Computed values

Cs2SiF6 [Fm-3m] by r²SCAN → volume 19.5 Å³ per atom [measured: volume 19.52 Å³/atom (diffraction)]
pyrite-type PdSe2 (110), 4.5 Å thick film by PBEsol (remark: doubtful: the gap is so narrow that the bands may be crossed or inverted) → calculated band-gap energy 0.08 eV [measured: bulk PdSe2 (layered pentagonal, Pbca): band gap 0.5 eV (optical transmission and reflection)]
NiTiSi2 [Pmmn] by PBEsol → volume 13.0 Å³ per atom
Ti3HfSi2Ge2 [Fmmm] by LDA (VWN) → electronic DOS in a window of about ±0.4 eV centered on the Fermi energy 0.618 states/eV per atom